formula & space group & functional & result & experiment \\
\hline
Ca₆PtI₁₀ & P-1 & r2SCAN+rVV10 & theoretical density 4.34 g/cc; ΔE vs. competing phases 108 meV/atom; E_coh 3.61 eV per atom & - \\
Mn₅Fe₃As₄ & P-42m & r²SCAN & theoretical density 6.91 g/cc; ΔE vs. competing phases 1 meV/atom; E_coh 3.80 eV per atom; density of states at the Fermi level 0.07 per eV per atom & - \\
Li₂CuI₃ & Cmc2₁ & HSE & magnetic moment per atom 0.00 Bohr magnetons per atom & - \\
Th₂Tc₂CoNiSi₄ & Ibam & r²SCAN & elastic shear modulus 72 GPa; tensile modulus 188 GPa & - \\
rock-salt GeS & - & r2SCAN+rVV10 & theoretical density 4.49 g/cc; E_coh 3.75 eV per atom; density of states at the Fermi level 0.003 per eV per atom & GeS (Pnma): cohesive energy 715 kJ/mol (heats of formation); GeS (amorphous): density 3.31 g/cm³ (red-brown form, specific gravity) \\
LiYF4 & I-43d & r²SCAN & theoretical density 3.70 g/cc; E_coh 5.42 eV per atom & LiYF4 (scheelite, I41/a): density 3.99 g/cm³ \\
FeAl3Si2 & Pbcn & r²SCAN & average formation energy E_f for a vacancy set 1.27 eV & - \\
BeO & P6₃mc & HSE & theoretical minimum direct band gap 9.50 eV & BeO (wurtzite, P63mc): band gap 10.6 eV \\